Simulation summary

formula, symmetry, case, method, remark, result, measured
MgZn₂SSe₂, "I4̄m2, tetragonal", -, LAK, -, calculated energy band gap 3.02 eV, -
α-MoB₂, -, pressurized to 15 GPa, DFT (PBE), -, density of states N(E) averaged over approximately E_F ± 0.2 eV 0.470 states/eV per atom; Fermi-surface average of v_F 6.719 10⁵ m/s, -
antifluorite Mg₂Sn, "Fm3̄m, cubic", -, PET-OMAD-S (machine-learned potential), -, B_0 43 GPa, "bulk modulus 41.3 GPa (single crystal, from measured single-crystal elastic constants)"
InGaN₂, "R3̄m, rhombohedral", +3% axial strain in the [0001] direction, GFN1-xTB (tight binding), -, E_strain 4.251 meV per atom; uniaxial stress (tension positive) 3.655 GPa, -
AlB2-type HfB₂, "P6/mmm, hexagonal", pressurized to 5 GPa, PET-OMAD-S (machine-learned potential), -, B_0 240 GPa, "HfB2 (P6/mmm): bulk modulus 282 GPa (powder, radial X-ray diffraction under pressure)"
antiperovskite Ti₃InC, -, -, DFT (PBEsol), -, resistivity ρ at 300 K 40.3 μΩ·cm, -
HInO₂, "Pmn2₁, orthorhombic", -, r2SCAN+rVV10, -, average volume per atom 9.9 Å^3/atom, volume 9.80 Å³/atom (diffraction)
sphalerite (ZnS), -, -, PET-OMAD-S (machine-learned potential), -, "longitudinal acoustic velocity (polycrystalline average) 5.341 km s⁻¹; speed of sound (shear waves, polycrystal) 2.811 km s⁻¹; θ_D from the mean sound velocity 349.3 K", "longitudinal speed of sound 5.51 km/s (β), transverse speed of sound 2.78 km/s (from the shear modulus and density), Debye temperature 339 K (calorimetric, low-temperature heat capacity)"
GaAl2As3, I-4m2, -, PET-OMAD-S (machine-learned potential), without LO-TO splitting, highest-frequency Γ mode without LO–TO splitting 375 cm⁻¹, -
B2 RuAl, "Pm3̄m, cubic", +1.6% axial strain in the [110] direction, DFT (LDA), -, density of states N(E) averaged over approximately E_F ± 0.2 eV 0.761 states/eV per atom; Fermi-surface average of v_F 5.732 10⁵ m/s; ħω_p (directional average) 7.935 eV; orientation-averaged ρλ product 5.497 10⁻¹⁶ Ω m²; E_strain 3.265 meV per atom; uniaxial stress (tension positive) 4.862 GPa, -
Al2S3, R-3c, -, DFT (LDA), -, calculated energy band gap 2.32 eV, Al2S3 (P61): band gap 4.1 eV
anatase TiO2, I41/amd, at 2.5 GPa, DFT (PBE), -, average volume per atom 11.6 Å^3/atom, TiO2 (I41/amd) at ambient pressure: volume 12.01 Å³/atom (diffraction)
Ruddlesden-Popper Sr₂TiO₄, "I4/mmm, tetragonal", -1.5% axial strain in the [001] direction, PET-MAD-S 1.6 (machine-learned potential), -, direction-averaged lattice contribution to the thermal conductivity at 300 K 5.822 W m-1 K-1; in-plane (⊥ c) lattice thermal conductivity at 300 K 6.485 W m-1 K-1; κ_L along the c axis at 300 K 4.496 W m-1 K-1; isotropic average of the lattice thermal conductivity tensor at 300 K in the absence of isotopic disorder 5.840 W m-1 K-1, "Sr2TiO4 (I4/mmm): thermal conductivity 2.9 W/(m K) (film, 200 nm, along c, 295 K, time-domain thermoreflectance)"
B1 CaO, -, "ε = +3% along [001], all other strain components zero", PET-MAD-S 1.6+D3(BJ) (machine-learned potential), -, E_strain 7.679 meV per atom; uniaxial stress (tension positive) 5.672 GPa, -
ScAu, "R3̄m, rhombohedral", -, DFT (LDA), -, density of states N(E) averaged over approximately E_F ± 0.4 eV 0.832 states/eV per atom, -
beta-HgS, "F4̄3m, cubic", pressurized to 3 GPa, DFT (PBEsol), -, arithmetic mean of the Voigt and Reuss shear moduli 13.06 GPa; modulus of elasticity (Hill average) 37.02 GPa; single-crystal elastic constant C11 83.18 GPa; single-crystal elastic constant C12 70.11 GPa; single-crystal elastic constant C44 20.70 GPa; ν (Hill average) 0.417, "HgS (β, F-43m) at ambient pressure: C11 81.3 GPa (300 K), C12 62.2 GPa (300 K), C44 26.4 GPa (300 K)"
NbMo₂, "P3̄m1, trigonal", -, DFT (r2SCAN), -, minimum optical phonon frequency ω_min at the Γ point (imaginary modes negative) 203.7 cm⁻¹, -
rock-salt TiN, "Fm3̄m, cubic", -, DFT (PBEsol), -, density of states N(E) averaged over approximately E_F ± 0.4 eV 0.409 states/eV per atom; arithmetic mean of the Voigt and Reuss shear moduli 204.8 GPa; modulus of elasticity (Hill average) 500.6 GPa; single-crystal elastic constant C11 660.6 GPa; single-crystal elastic constant C12 119.6 GPa; single-crystal elastic constant C44 169.8 GPa, "shear modulus 173 GPa (Brillouin scattering), Young's modulus 343 GPa, C11 625 GPa (cubic), C12 171 GPa (cubic), C44 170 GPa (cubic)"
TaC₂, "P6/mmm, hexagonal", lattice fixed to that of TaB₂, PW91+SOC, -, density of states N(E) averaged over approximately E_F ± 0.2 eV 0.490 states/eV per atom; Fermi-surface average of v_F 7.683 10⁵ m/s, -
Hf₂Li, "I4/mmm, tetragonal", -, DFT (PBEsol), -, density of states N(E) averaged over approximately E_F ± 0.2 eV 0.556 states/eV per atom; Fermi-surface average of v_F 4.179 10⁵ m/s; arithmetic mean of the Voigt and Reuss shear moduli 30.90 GPa; modulus of elasticity (Hill average) 76.30 GPa; single-crystal elastic constant C11 149.9 GPa; single-crystal elastic constant C12 19.59 GPa, -
NiCuAl, "P3m1, trigonal", -, DFT (PBEsol), -, average volume per atom 12.1 Å^3/atom, -
CoTi₂, "Fm3̄m, cubic", -, DFT (PBE), -, minimum optical phonon frequency ω_min at the Γ point (imaginary modes negative) 235.3 cm⁻¹, -
ScGa2AlN4, P-42m, -, DFT (PBEsol), -, static refractive index n(0) averaged over directions 2.450; double refraction (n_e − n_o) -0.022, -
beta-Mg₂Si, -, -, DFT (PBEsol), -, B_0 56 GPa, bulk modulus 55 GPa